First-principles data

## monoclinic Lu<sub>2</sub>Si<sub>2</sub>S<sub>7</sub> (C2/m, no. 12)
PBEsol results
calculated minimum vertical band gap: 1.970 eV

## monoclinic Au<sub>4</sub>H<sub>4</sub>Se<sub>3</sub>S (Cm, no. 8)
rVV10 results
mean nearest-neighbor distance d<sub>NN</sub>(S): 1.366 Å
mean nearest-neighbor distance d<sub>NN</sub>(Se): 1.501 Å

## HfTaGaC (P-3m1), -0.5% biaxial strain in the (11-20) plane
r2SCAN results
density of states within about 0.2 eV of the Fermi energy: 0.280 states/eV per atom
E<sub>strain</sub>: 0.876 meV atom⁻¹
average in-plane stress (tensile positive): -1.835 GPa

## NiSi (Immm)
MACE-MPA-0 (machine-learned potential) results
remark: doubtful: it relaxed to a cell whose proportions differ from the given one's by over 8%
V/N: 12 Å3/atom
experimental value: NiSi (Pnma): volume 12.09 Å³/atom (diffraction)

## corundum V<sub>2</sub>O<sub>3</sub>, -3% biaxial strain in the (10-10) plane, other dimensions held
PBEsol+SOC results
density of states within about 0.2 eV of the Fermi energy: 0.395 states/eV per atom
largest atomic spin magnetic moment: 0.952 Bohr magnetons
magnitude of the largest atomic orbital magnetic moment: 0.010 Bohr magnetons
experimental value: unstrained V2O3 (R-3c): ordered moment 1.2 μB (for V)

## gray tin (Sn), -1% biaxial strain in the (110) plane
r2SCAN results
remark: without LO-TO splitting
highest-frequency Γ mode without LO–TO splitting: 193 cm-1
experimental value: Sn (diamond cubic (alpha-Sn), Fd-3m): highest zone-centre phonon 198 cm⁻¹ (film, 300 K, Raman spectroscopy)

## orthorhombic ordered Bi<sub>2</sub>Te<sub>1.5</sub>S<sub>1.5</sub> (Pmn2<sub>1</sub>, no. 31)
HSE06+D3(BJ) results
E<sub>f</sub>: -0.3 eV per atom

## tetragonal ZrCuAg (I4mm, no. 107)
PET-OMAD-S (machine-learned potential) results
E<sub>f</sub>: -0.1 eV per atom

## cubic BaFeO<sub>3</sub>
PBEsol+DMFT results
largest long-lived d-shell local moment in the paramagnetic state: 3.808 Bohr magnetons
largest equal-time local magnetic moment of any d shell: 3.964 Bohr magnetons

## rhombohedral Zr<sub>3</sub>O (R-3c, no. 167)
LDA results
density of states within about 0.4 eV of the Fermi energy: 0.606 states/eV per atom

## rhombohedral ordered HgS<sub>0.2</sub>Se<sub>0.8</sub> (R3m, no. 160)
r2SCAN results
remark: without LO-TO splitting
highest-frequency Γ mode without LO–TO splitting: 246 cm-1

## trigonal Al<sub>6</sub>PAs<sub>2</sub>Sb<sub>3</sub> (P3m1, no. 156)
PET-OMat-S (machine-learned potential) results
remark: without LO-TO splitting
highest-frequency Γ mode without LO–TO splitting: 410 cm-1

## cubic MgRuIrAl (F-43m, no. 216)
PET-OMat-S (machine-learned potential) results
bulk modulus B: 174 GPa

## tetragonal Nb<sub>2</sub>PtAu (P4/mmm, no. 123)
LDA results
lowest optical-branch frequency at the BZ center (negative for an imaginary mode): 70.61 cm-1

## tetragonal Ta<sub>2</sub>V (P4/nmm, no. 129)
r2SCAN results
calculated density: 13.80 g/cm³
average nearest-neighbor distance: 2.745 Å
a-axis lattice constant: 3.209 Å
unit cell dimension c: 9.643 Å
⟨d<sub>NN</sub>⟩ (V site, 14-fold coordination): 2.903 Å

## rhombohedral In<sub>2</sub>Ga<sub>3</sub>P<sub>3</sub>As<sub>2</sub> (R3m, no. 160), +1% biaxial strain in the (11-20) plane
r2SCAN results
lattice strain perpendicular to the (11-20) planes: -0.569 %